Q: What does HSE06 give for triclinic lithium triborate (space group P1)?
A: The net magnetic moment μ is 0.0 μB/atom.

Q: What does HSE06+D3 give for rhombohedral Pb2AsO3Cl (space group R3)?
A: The computed minimum vertical gap between the valence and conduction bands is 3.46 eV, the mass per unit volume is 6.83 g/cm3 and the energy above the convex hull of competing phases is 71 meV/atom.

Task: estimate the r2SCAN+rVV10 result for monoclinic CsAsSO6 (space group P2_1/m).
Answer: cell volume per atom 15 Å³ per atom

Task: estimate the PBE result for orthorhombic thallium manganese zirconium fluoride (TlMnZrF7) (space group Cmcm).
Answer: mass per unit volume 5.08 g/cm3, energy above the convex hull of competing phases -4 meV/atom and cohesive energy (E_coh) 4.99 eV atom⁻¹

Task: estimate the r2SCAN result for tetragonal cesium scandium fluoride (CsSc2F7) (space group I4/mcm).
Answer: cell volume per atom 17 Å³ per atom

Task: estimate the r2SCAN+U result for rhombohedral manganese tantalum molybdenum oxide (Mn2TaMoO6) (space group R3).
Answer: net magnetic moment μ 0.0 μB/atom

Task: estimate the PBE result for cubic lanthanum gold germanide (LaAuGe) (space group F-43m).
Answer: mass per unit volume 8.56 g/cm3, energy above the convex hull of competing phases 161 meV/atom, cohesive energy (E_coh) 4.40 eV atom⁻¹ and D(EF) 0.004 per eV per atom

Task: estimate the r2SCAN+rVV10 result for hexagonal barium hexafluorozirconate (space group P6_3/m).
Answer: net magnetic moment μ 0.0 μB/atom

Q: What does PBE give for ZrNiAl-type GdPdAl?
A: The maximum magnetic moment on an individual atom is 6.99 μB, the magnetic polarization J is 0.00 T, the absolute spin polarisation at the Fermi level is 0.0 % and the energy by which FM order is favored over the best competing order is -3 meV per magnetic atom.

Q: What does r2SCAN give for monoclinic AgAlSiS4 (space group Pc)?
A: The cell volume per atom is 21 Å³ per atom.

Q: What does r2SCAN+U+rVV10 give for Na3YMn2O6 (space group P-1)?
A: The mass per unit volume is 4.30 g/cm3 and the energy above the convex hull of competing phases is 44 meV/atom.

Q: What does PBE give for tetragonal hafnium iron cobalt antimonide (Hf2FeCoSb2) (space group I-42d)?
A: The maximum magnetic moment on an individual atom is 1.03 μB, the magnetic polarization J is 0.10 T, the absolute spin polarisation at the Fermi level is 95 % and the energy by which FM order is favored over the best competing order is 16 meV per magnetic atom.

Q: What does r2SCAN give for orthorhombic BaCrHO2 (space group Amm2)?
A: The maximum magnetic moment on an individual atom is 2.18 μB, the magnetic polarization J is 0.00 T and the energy by which FM order is favored over the best competing order is -214 meV per magnetic atom.

Q: What does r2SCAN+D4 give for monoclinic Zr2Te3Cl4 (space group Cm)?
A: The enthalpy of formation is -1.5 eV atom⁻¹.

Q: What does r2SCAN give for monoclinic OsOF3 (space group Cc)?
A: The maximum magnetic moment on an individual atom is 0.89 μB, the magnetic polarization J is 0.00 T and the energy by which FM order is favored over the best competing order is -176 meV per magnetic atom.

Q: What does PBE give for rutile hafnium oxide (space group P4_2/mnm) (spin-restricted)?
A: The enthalpy of formation is -3.4 eV atom⁻¹.
In experiments on HfO2 (monoclinic, P21/c), the formation enthalpy is -1144.7 kJ/mol (298 K).

Task: estimate the r2SCAN result for trigonal manganese cobalt rhodium germanide (Mn3Co2Rh4Ge3) (space group P-3m1).
Answer: cell volume per atom 13 Å³ per atom

Task: estimate the PBEsol result for orthorhombic sodium iron sulfide (Na3Fe2S4) (space group Cmmm).
Answer: cell volume per atom 20 Å³ per atom
In experiments on Na3Fe2S4 (Pnma), the volume is 21.00 Å³/atom (diffraction).

Q: What does PBE give for LaRuSn2 (space group Cmcm)?
A: The enthalpy of formation is -0.5 eV atom⁻¹.

Task: estimate the r2SCAN+U result for monoclinic bismuth cobalt iron oxide (Bi2CoFeO6) (space group P2_1/c).
Answer: cell volume per atom 12 Å³ per atom

Q: What does r2SCAN give for Li3Ti4O9 (space group C2/m)?
A: The cell volume per atom is 10 Å³ per atom.

Q: What does r2SCAN give for Zr2RhH4 (space group I4/mcm)?
A: The net magnetic moment μ is 0.0 μB/atom.

Task: estimate the r2SCAN result for LiLu3Au2In3 (space group P-62m).
Answer: net magnetic moment μ 0.0 μB/atom

Task: estimate the PBE result for Cs2PdO2 (space group Cmcm).
Answer: mass per unit volume 5.24 g/cm3, energy above the convex hull of competing phases 41 meV/atom and cohesive energy (E_coh) 3.19 eV atom⁻¹

Task: estimate the HSE06 result for tetragonal lithium scandium sulfide (LiScS2) (space group I-42d).
Answer: computed VBM–CBM gap 3.7 eV

Task: estimate the HSE06 result for trigonal lutetium silver telluride (LuAgTe2) (space group P-3m1).
Answer: computed minimum vertical gap between the valence and conduction bands 2.00 eV

Q: What does r2SCAN give for rhombohedral ordered Rb0.5K0.5BF4 (space group R-3m)?
A: The cell volume per atom is 14 Å³ per atom.

Task: estimate the HSE06 result for K3NbO4 (space group I-42m).
Answer: computed minimum vertical gap between the valence and conduction bands 5.15 eV

Q: What does r2SCAN give for trigonal LuBe2CN (space group P3m1)?
A: The enthalpy of formation is -0.8 eV atom⁻¹.

Task: estimate the HSE06 result for rhombohedral Al2PbAs2S (space group R3m).
Answer: computed VBM–CBM gap 1.3 eV

Q: What does r2SCAN linear response, mean field give for CsMnCl4 (space group P4/mbm) (transition: Néel)?
A: The linear-response MFA antiferromagnetic transition temperature T_N is 512 K.

Q: What does HSEsol give for cubic actinium arsenide (AcAs) (space group Fm-3m)?
A: The computed VBM–CBM gap is 0.3 eV.